Simulation summary

## Y₂ScAlN₄ (space group No. 8)
DFT-PBEsol results
volume: 12.3 Å3/atom

## WMoN₂ (space group No. 156), -4.5% biaxial strain in the (0001) plane
PET-OMat-S (machine-learned potential) results
volume: 9.6 Å3/atom

## Sr₂InNbO₆ (space group No. 123)
SevenNet-0 (machine-learned potential) results
volume: 14.3 Å3/atom
expt.: Sr2InNbO6 (P21/c): volume 13.35 Å³/atom (diffraction)

## CaVO₃ (space group No. 63)
DFT-PBEsol results
volume: 16.5 Å3/atom

## rock-salt ScAs (space group Fm-3m)
DFT-r2SCAN results
volume: 20.6 Å3/atom
expt.: volume 20.39 Å³/atom (diffraction)

## CdS (space group P63mc)
Stillinger-Weber (force field) results
volume: 24.8 Å3/atom
expt.: CdS (F-43m): volume 24.81 Å³/atom (diffraction)

## WMoO₆ (space group No. 4), -1.5% uniaxial strain along [010]
DFT-PBEsol results
volume: 13.6 Å3/atom

## TiW2NbSi4 (space group Pmm2)
DFT-r2SCAN results
volume: 15.2 Å3/atom